Simulation summary

Cs4Pb4I3Cl9 [Pm] / r2SCAN / a-axis lattice constant 9.563 Å / lattice constant b 4.549 Å / c lattice constant 17.20 Å / D_calc 4.573 g/cm3 / average nearest-neighbor distance 3.030 Å / β (conventional cell) 91.70 deg
CdI2-type iron(II) bromide [P-3m1], spins parallel / HSE06 / maximum local spin moment 3.671 Bohr magnetons [measured: FeBr2 (CdI2 type, P-3m1): ordered moment 4.4 μB (for Fe, extrapolated to 0 K)]
3R-TaSe2 [R3m], at 2 GPa / rVV10 / volume per atom 21.9 A^3/atom [measured: TaSe2 (P63/mmc) at ambient pressure: volume 21.58 Å³/atom (diffraction)]
NbSnPt2S8 [P2/m] / r²SCAN+rVV10 / ⟨d⟩ from the Nb site to its 6 NNs 2.482 Å
Mn2NiIn3 [P4/mmm], +1% biaxial strain in the (110) plane / PBEsol / strain component in the direction normal to (110) -0.796 %
Au2ZnSiSe4 [Pmn21], -2% uniaxial strain along [001] / LDA / calculated direct gap Eg,dir 1.002 eV
Ga2AlSbSe3 [Cm] / r2SCAN / volume per atom 27.1 A^3/atom
Pb2SnSTe2 [I4/mmm] / HSE06 / calculated energy band gap 0.56 eV
dihafnium nitride (Hf2N) [I41/amd] / r2SCAN / formation enthalpy -1.39 eV/atom
Cd5ZnS2Te4 [Cm], -1.5% biaxial strain in the (001) plane / MN15 / calculated direct gap Eg,dir 2.322 eV
LaOs2Cd2C [P4/mmm] / LDA / calculated energy band gap 0.00 eV
Ag3Sn [P63/mmc] / r2SCAN / volume per atom 18.9 A^3/atom [measured: Ag3Sn (Pmmn): volume 18.49 Å³/atom (diffraction)]
HfV6P4 [P-6m2] / PBEsol / electronic density of states near the Fermi level (within about 0.4 eV) 0.849 states/eV per atom / VRH shear modulus G 71.44 GPa / isotropic Young's modulus in the Voigt–Reuss–Hill (VRH) scheme 192.5 GPa / c11 300.3 GPa / c12 200.4 GPa / c13 151.9 GPa
Y6In3O2 [I4/mmm], +2.4% biaxial strain in the (001) plane / MS-PBEl / calculated energy band gap 0.00 eV
Ba3As2Sb [P-62m] / HSE06 / volume per atom 38.5 A^3/atom
V2CrRu9 [P4/mmm] / MACE-MPA-0 (machine-learned potential) / VRH shear modulus G 122.3 GPa / isotropic Young's modulus in the Voigt–Reuss–Hill (VRH) scheme 317.7 GPa / c11 375.5 GPa / c12 206.8 GPa / c13 208.2 GPa / c33 370.0 GPa
TiRh4Zn2Ge [P4/mmm], +1% biaxial strain in the (001) plane / WC / electronic density of states near the Fermi level (within about 0.2 eV) 0.334 states/eV per atom
Hg2Mg5S7 [I-4m2] / r2SCAN / lowest optical-branch frequency at the BZ center (negative for an imaginary mode) 17.91 cm^-1 / orientationally averaged electronic relative permittivity εr,∞ 4.869 / static refractive index n(0) averaged over directions 2.207
Sr3Rh7Cu2 [R-3m] / PBEsol+DMFT / largest screened d-shell local moment in the paramagnetic phase 0.159 Bohr magnetons / highest instantaneous on-site magnetic moment of the d electrons 1.176 Bohr magnetons / quasiparticle mass enhancement 1.253
BaCdSn2O6 [R32] / r2SCAN (remark: doubtful) / hole eff. mass (directional harmonic avg.) 2.823 mₑ
SrFe2O6 [P-31m] / r2SCAN (remark: not the ground state) / maximum local spin moment 2.470 Bohr magnetons
PdAu5Zn4 [Cmmm], on the lattice of PdAu5Cu4 / HSEsol / calculated energy band gap 0.00 eV
VNbTaO6 [P42nm], no spin / PBEsol / electronic density of states near the Fermi level (within about 0.4 eV) 0.466 states/eV per atom / total energy referenced to the ferromagnetically initialised calculation 209.1 meV per V atom
C4H5BrClN3 [P-1] / HSE06+D3 / a-axis lattice constant 5.887 Å / lattice constant b 7.332 Å / c lattice constant 8.434 Å / D_calc 2.038 g/cm3 / average nearest-neighbor distance 1.236 Å / distance from bromine to the closest atom in its first coordination shell 1.869 Å